First-principles data

crystal & space group & case & theory & mean atomic volume [Å^3/atom] & measured \\
\hline
monoclinic ordered In0.5Ga0.5Sb2 & #6 & - & r2SCAN+rVV10 & 31.1 & - \\
triclinic Fe7O16V3 & #1 & - & r2SCAN+U & 10.7 & - \\
triclinic LaN6NbTa2 & #2 & - & r2SCAN+rVV10 & 14.0 & - \\
orthorhombic Fe2Ga2Ge3 & #21 & - & r²SCAN & 17.9 & - \\
monoclinic Au2PdV2 & #12 & - & r²SCAN & 15.7 & - \\
hexagonal ordered Hf0.5Zr1.5C & #187 & - & r²SCAN & 16.8 & - \\
monoclinic C2CaO6Sn & #14 & - & r²SCAN & 12.6 & - \\
monoclinic BiFeMnO12Sr3Ta2 & #9 & - & r²SCAN & 13.0 & - \\
TeO3 & P6/mmm & no spin & r²SCAN & 14.2 & TeO3 (R-3c): volume 11.27 Å³/atom (diffraction) \\
rhombohedral NTi9 & #166 & - & r²SCAN & 15.9 & - \\
orthorhombic F7MgNaSi & #74 & - & r²SCAN & 12.7 & - \\
rhombohedral CsFe3O10V2 & #146 & - & r2SCAN+U & 15.6 & - \\
Sc2VFe3 & P63/mmc & - & r²SCAN & 15.3 & - \\
tetragonal AuIn2Zr2 & #83 & - & r²SCAN & 21.1 & - \\
triclinic B3Ni5 & #2 & - & r²SCAN & 8.4 & - \\
MgNi2O4 & I41/amd & - & r2SCAN+U & 10.0 & - \\
monoclinic MgNb & #12 & NM calculation & r²SCAN & 20.3 & - \\
monoclinic HNiO4Os & #6 & - & r2SCAN+U & 9.3 & - \\
monoclinic AsCs5I3K & #11 & - & r²SCAN & 57.4 & - \\
trigonal GaNbTe3 & #147 & - & r2SCAN+rVV10 & 29.2 & - \\
monoclinic O5SnTi2 & #14 & - & r2SCAN+rVV10 & 12.1 & - \\
orthorhombic As4Ba3Mo2 & #62 & - & r²SCAN & 28.9 & - \\
monoclinic ORhSe & #14 & - & r2SCAN+rVV10 & 14.2 & - \\
monoclinic FeTe2 & #12 & - & r²SCAN & 25.5 & FeTe2 (Pnnm): volume 21.44 Å³/atom (diffraction) \\